| compound | symmetry | system | functional | remark | result | expt. |
|---|---|---|---|---|---|---|
| ordered Sn₀.₅Ge₀.₅SSe | No. 11 | two-dimensional crystal, layer count 3 | r²SCAN+rVV10 | - | average nearest-neighbor distance 2.509 angstrom; thickness between the outermost atoms 15.10 angstrom; average interlayer distance d 6.059 angstrom | - |
| HfSi₂Ta₃ | No. 42 | (110) surface, 4.4 Å thick layer | r²SCAN | - | specific surface energy 2.37 J/m^2 | - |
| ordered ZnGeSb₀.₅As₁.₅ | No. 5 | - | MACE-MPA-0 (machine-learned potential) | - | polycrystalline transverse sound velocity 2.175 km/s; Debye temperature from elastic constants 248.4 K | - |
| ordered CuIn₀.₅Ga₀.₅Te₂ | No. 121 | zinc-for-gallium substitution (Zn(Ga)), 1 of 4 replaced | SOGGA | doubtful: it includes the strain energy of another functional's geometry | substitution energy E_sub 0.08 eV | - |
| SmPdP | P63/mmc | (11-20) surface, 8.3 Å film | GGA-PBEsol | - | work function φ 3.91 eV | - |
| NaLiBe2As2 | P-3m1 | (11-20) surface, 7.6 Å film | sX-LDA | - | valence band maximum below the vacuum level 4.94 eV | - |
| Al₂As₅B₂In | No. 1 | neutral antisite boron on the aluminum sublattice (B(Al)) (site 1 of 2), 30-atom cell, μi = μi(pure element) | r²SCAN | - | ΔEf 1.78 eV | - |
| Ge₂IrSr | No. 15 | calcium-for-strontium substitution (Ca(Sr)), 1 of 8 replaced | HISS | - | density of electronic states g(E) within roughly 0.4 eV on either side of the Fermi level 0.352 states/eV per atom | - |
| Mg₂SiZn | No. 38 | - | WC | - | density of electronic states g(E) within roughly 0.2 eV on either side of the Fermi level 0.274 states/eV per atom; ⟨vF⟩ 8.945 10⁵ m/s | - |
| CdPb₆S₈Sn | No. 10 | neutral tin interstitial (Snᵢ), 32-atom cell, μi = μi(pure element) | rev-vdW-DF2 | doubtful: it includes the strain energy of another functional's geometry | ΔEf 2.61 eV | - |
| InNi₂Pu₂ | No. 127 | - | HSEsol | not the ground state | net magnetic moment μ 2.05 Bohr magnetons per atom | - |
| Au₃In₃S₃Se₂Te | No. 8 | - | PBEsol+D3(BJ) | - | density of electronic states g(E) within roughly 0.4 eV on either side of the Fermi level 0.270 states/eV per atom | - |
| Mg3Ru | I4/mmm | (100) surface, 8.2 Å film | HSE | - | calculated band gap Eg 0.00 eV | - |
| alpha-vanadium pentoxide | - | (100) surface, 5.3 Å thick layer | HSEsol | - | calculated direct band gap 4.019 eV | bulk V2O5 (Pmmn): smallest direct gap = 2.3 eV (powder, diffuse reflectance) |
| Ti5Sn | Cmmm | (100) surface, 4.0 Å film | PET-OMat-S (machine-learned potential) | - | specific surface energy 1.41 J/m^2 | - |
| Ca2RuH6 | Fm-3m | (111) surface, 8.2 Å film | HSE | - | separation of the film's two opposite outermost atomic planes 6.143 angstrom; shortest interatomic contact 1.708 angstrom | - |